Computed values

Within SevenNet-0 (machine-learned potential), a (11-20)-oriented surface of Fe₃Mn (P-6m2) (4.9 Å slab) is found to have a surface energy σ of 2.2 J/m^2.
Within DFT-PBEsol, B1 cesium iodide is found to have an a-axis length of 7.644 angstrom, a calculated density of 3.863 g/cm^3, an average nearest-neighbor distance of 3.822 angstrom and a shortest interatomic distance of 3.822 angstrom. When it is measured, a = 7.66 Å (β, rock-salt). When CsI (cubic, Pm-3m) is measured, the density is 4.51 g/cm³ (298 K).
Within hybrid DFT (HSE06), Ti substituting for Y in Y2O3 (R-3c) (1 in 12) is found to have a calculated largest gap near EF of 2.956 eV, a calculated HOMO-LUMO energy gap ΔEHL of 2.762 eV, a cell spin magnetic moment of 1 μ_B and a maximum spin magnetic moment on a single atom of 0.881 μ_B. In experiments on undoped Y2O3 (Ia-3), the band gap is 5.5 eV.
Within DFT (r2SCAN), a Ge substitutional on Si in 1H-AlCaSi (P-6m2) (1 in every 8 substituted) is found to have an a-axis length of 4.194 angstrom, a length of lattice vector c of 4.413 angstrom, a doped-site bond distance d_avg, averaged over the 3 nearest neighbours of 2.442 angstrom and a change in average atomic volume of 0.269 %.
Within DFT (r2SCAN), an O substitutional on N (site 5 of 6) in Ti₂Zr₃HfN₆ (Amm2) (16.7% O doping) is found to have an a-axis length of 4.481 angstrom, a lattice parameter b of 4.476 angstrom, a length of lattice vector c of 13.51 angstrom, a doped-site bond distance d_avg, averaged over the 6 nearest neighbours of 2.290 angstrom and a change in average atomic volume of 0.140 %.
Within DFT-PBE, the (10-11) surface of Sb3In2 (P-3m1) (7.1 Å film) is found to have a surface energy σ of 0.2 J/m^2.
Ni₂FeMn (Pmmm) was studied in optB88-vdW, where its DOS within ~0.2 eV of EF equals 0.893 states/eV per atom, its Fermi velocity averaged over the Fermi surface equals 3.017 10⁵ m/s, its spin polarisation in the vicinity of the Fermi level equals -44.51 % and its maximum spin magnetic moment on a single atom equals 3.334 μ_B.
Within HSE06@PBE, the (0001) surface of α-quartz SiO2 (P3221) (7.3 Å film) is found to have a calculated lowest direct band-gap energy E_dir of 5.684 eV. Measurements on bulk SiO2 (P42/mnm) find an optical gap of 8.75 eV (single crystal, 290 K, optical absorption threshold).